crystal & space group & functional & V/N [Å3/atom] & lab value \\
\hline
triclinic LiMnO(AsO$_{4}$) & P$\bar{1}$, triclinic & r2SCAN+U+rVV10 & 10.2 & - \\
Bi2O2(TeO3) & Aem2 & DFT-HSE06 & 17.0 & volume = 16.48 Å³/atom (diffraction) \\
orthorhombic Ba$_{2}$CuZn & Amm2, orthorhombic & DFT-r2SCAN & 36.8 & - \\
orthorhombic CsHg$_{2}$Bi & Pnma, orthorhombic & DFT-r2SCAN & 36.5 & - \\